First-principles data

Task: estimate the r²SCAN+rVV10 result for the (100) surface of ZnCoSe2 (P-4m2).
Answer: surface energy 0.7 J/m²

Q: What does r²SCAN give for TaCr₂AlC₂ (P6₃/mmc, No. 194)?
A: The largest atomic moment is 1.83 μB, the magnetisation is 0.64 T, the size of the spin polarisation at Fermi level is 10 % and the lead of parallel spins over the best other order is 14 meV per magnetic atom.

Task: estimate the r²SCAN+DMFT at 600 K with a fixed double counting result for NiPdCu (I4mm) (double counting: fixed, bands: r2scan, kelvin: 600).
Answer: magnetic ions' share of the states at the poorer edge of the gap by DMFT, taken as 0 if there is no gap or a wide band sets it 0.00 %

Task: estimate the r²SCAN result for CaPdZn (Pnma, No. 62).
Answer: net moment 0.0 μB per atom

Q: What does PBEsol+DMFT at 600 K with a fixed double counting, paramagnetic give for Co₂Ga (I4/mmm, No. 139) (double counting: fixed, bands: pbesol, kelvin: 600)?
A: The paramagnet's gap by DMFT is 0.0 eV, the mass enhancement by DMFT is 2.60, the electronic heat capacity coefficient γ by DMFT, per formula unit is 68.5 mJ/(mol K²), the paramagnet's largest lasting local moment along one axis by DMFT is 0.81 μB and the largest instantaneous local moment along one axis by DMFT is 1.56 μB.

Q: What does r²SCAN give for Ca₂La₄Ni₃N₆ (Immm, No. 71)?
A: The density is 5.98 g/cm³, the cohesive energy is 5.26 eV/atom and the states at Fermi level is 0.40 per eV per atom.

Q: What does r²SCAN+U give for Mn₂WO₅ (C2/m, No. 12)?
A: The energy of formation is -2.1 eV per atom.

Task: estimate the r²SCAN result for Cu₃AlO₆ (Pmma, No. 51).
Answer: density 5.37 g/cm³, energy above competing phases 73 meV/atom, cohesive energy 4.46 eV/atom and states at Fermi level 0.31 per eV per atom

Task: estimate the r²SCAN+rVV10 result for ScPS₄ (C2/m, No. 12).
Answer: shear modulus 12 GPa and Young's modulus 31 GPa

Task: estimate the r²SCAN result for W₃Mo₃Co₄Be₂C₂ (F-43m, No. 216).
Answer: volume 12 Å³ per atom

Task: estimate the r²SCAN+U result for YMnBO₅ (C2/c, No. 15).
Answer: net moment 0.0 μB per atom

Task: estimate the r²SCAN result for the (11-20) surface of FeRu₂B (P6₃/mmc, No. 194).
Answer: work function 4.1 eV

Task: estimate the r²SCAN result for the (10-1) surface of TaSbAs (C2/m).
Answer: work function 5.0 eV

Task: estimate the r²SCAN result for HfSn₃ (C222, No. 21).
Answer: energy of formation -0.1 eV per atom

Task: estimate the the RPA on the volume (on r²SCAN's orbitals) result for MgPt₇ (Fm-3m, No. 225).
Answer: volume by the RPA 15.19 Å³ per atom

Q: What does r²SCAN+U give for ZrTiVO₆ (P2₁/c, No. 14) (remark: the magnetic order is undecided)?
A: The largest atomic moment is 0.77 μB, the magnetisation is 0.12 T and the lead of parallel spins over the best other order is 0.0 meV per magnetic atom.

Q: What does r²SCAN+U+rVV10 give for BiCoGeO₅ (Pbam, No. 55)?
A: The energy of formation is -1.4 eV per atom.

Q: What does r²SCAN give for TiFeAs (Pnma)?
A: The energy of formation is -0.7 eV per atom.

Task: estimate the r²SCAN result for Zr₃VB₈ (P6/mmm, No. 191).
Answer: net moment 0.0 μB per atom

Task: estimate the HSE result for YZrO2N (Ibca).
Answer: calculated band gap 3.4 eV

Q: What does GGA-PBEsol give for Co₂Pd₃CuZn₆ (P-3m1, No. 164)?
A: The energy of formation is -0.3 eV per atom.

Q: What does r²SCAN give for FeBe₄Si (F-43m, No. 216)?
A: The net moment is 0.0 μB per atom.

Q: What does r²SCANh give for Cs₃(TeO₃)Cl (P3m1, No. 156)?
A: The net moment is 0.0 μB per atom.

Q: What does r²SCAN give for LiInSe₂ (R-3m, No. 166)?
A: The density is 5.35 g/cm³ and the cohesive energy is 3.24 eV/atom.
Experimentally, LiInSe2 (orthorhombic, Pna21) has a density of 4.47 g/cm³.

Task: estimate the r²SCAN+rVV10 result for HgTl2Te (P4/mmm).
Answer: calculated band gap 0.0 eV

Task: estimate the r²SCAN result for VMnC (Pmn2₁, No. 31).
Answer: energy of formation -0.3 eV per atom

Task: estimate the r²SCAN+rVV10 result for CrVTe₄ (P2₁/c, No. 14).
Answer: density 6.69 g/cm³, energy above competing phases 18 meV/atom, cohesive energy 3.56 eV/atom and states at Fermi level 0.17 per eV per atom

Q: What does r²SCAN give for the (001) surface of VPd₆Ga (P4/mmm, No. 123)?
A: The surface energy is 1.5 J/m².

Task: estimate the r²SCAN result for SnTa₂O₆ (C2/c, No. 15).
Answer: volume 13 Å³ per atom
In experiments on SnTa2O6 (Cc), the volume is 12.85 Å³/atom (diffraction).

Q: What does r²SCAN give for Al₃C (P2₁/c, No. 14)?
A: The volume is 14 Å³ per atom.

Task: estimate the PBEsol+DMFT at 600 K result for Mg₅Mn₃O₈ (R-3m, No. 166) (double counting: following, bands: pbesol, kelvin: 600).
Answer: magnetic ions' share of the states at the poorer edge of the gap by DMFT, taken as 0 if there is no gap or a wide band sets it 0.00 %

Task: estimate the r²SCAN+rVV10 result for Ni₂HfZrS₆ (R3m, No. 160).
Answer: density 4.83 g/cm³, energy above competing phases 50 meV/atom, cohesive energy 5.33 eV/atom and states at Fermi level 0.39 per eV per atom